Simulation summary

DFT-HSE06 run on VBr3 [R-3] finished: computed energy gap = 2.48 eV
DFT-HSE06 run on AuScO2 [R-3m, No. 166] finished: computed energy gap = 2.95 eV
GW (G0W0@HSE06) run on wurtzite-stannite Cu2CdGeS4 [Pmn2_1, No. 31], start: HSE06 finished: computed energy gap = 1.59 eV; vs expt.: band gap = 2.05 eV (orthorhombic wurtzite-like, quoted from earlier experiment)
r2SCANh run on AlTi8Nb8Sb7O48 [P1, No. 1] finished: computed energy gap = 3.33 eV
DFT-HSE06 run on Mg2HgZn2Se5 [Cm, No. 8] finished: computed energy gap = 2.05 eV
DFT-HSE06 run on [BO2(OH)](HNO3)15(XeF2)16 [Cm, No. 8] finished: computed energy gap = 4.19 eV
DFT-HSE06 run on HoBi7Zn16V8O48 [P1, No. 1] (remark: 4f levels left out) finished: computed energy gap = 4.06 eV
r2SCANh run on Ga3Nb12BO36 [Cm, No. 8] finished: computed energy gap = 3.91 eV
DFT-HSE06 run on Sn2Ge4Te7 [R-3m, No. 166] finished: computed energy gap = 0.00 eV
DFT-HSE06 run on Cs2K4Zn2O5 [P4_2/mnm, No. 136] finished: computed energy gap = 3.09 eV
G0W0 with spin-orbit coupling run on BaAs2P [C2/m, No. 12] finished: computed energy gap = 1.14 eV
DFT-HSE06 run on monoclinic ZnAs2 finished: computed energy gap = 0.90 eV; vs expt.: band gap = 0.98 eV (300 K, exciton line in transmission plus binding energy)